ordered Ta0.125Nb0.875 in I4/mmm, No. 139 | rev-vdW-DF2 | average DOS within approximately ±0.2 eV of the Fermi level: 1.472 states/eV per atom
CHN5O3 in Cc, No. 9 | PET-MAD-S 1.6+D3(BJ) (machine-learned potential) | volume: 11.0 Å³ per atom [lab value: volume = 11.22 Å³/atom (173 K, diffraction)]
In7P5As2 in I-4m2, No. 119 | vdW-DF-cx | hole effective mass (harmonic mean over directions): 0.073 m_e
Ta2V3Rh in R-3m, No. 166 | PBEsol | volume: 14.7 Å³ per atom
C4H6Cl10Ge4 in P-1, No. 2, +0.5% uniaxial strain along [010] | r2SCAN+D3(BJ)-ATM | volume: 19.6 Å³ per atom
MoPtTe4 in P-6m2 | LDA (VWN) | calculated VBM–CBM gap: 0.00 eV
GdMnTiSn2 in I-4m2, No. 119 | mBEEF (remark: not the ground state; doubtful) | average DOS within approximately ±0.2 eV of the Fermi level: 0.588 states/eV per atom | spin polarization ratio near the Fermi energy: -14.36 % | highest spin magnetic moment among all atomic sites: 6.855 μ_B
LiZrRhSn in F-43m, No. 216 | RPA@r2SCAN (remark: doubtful: it includes the strain energy of another functional's geometry) | E_f: -0.83 eV per atom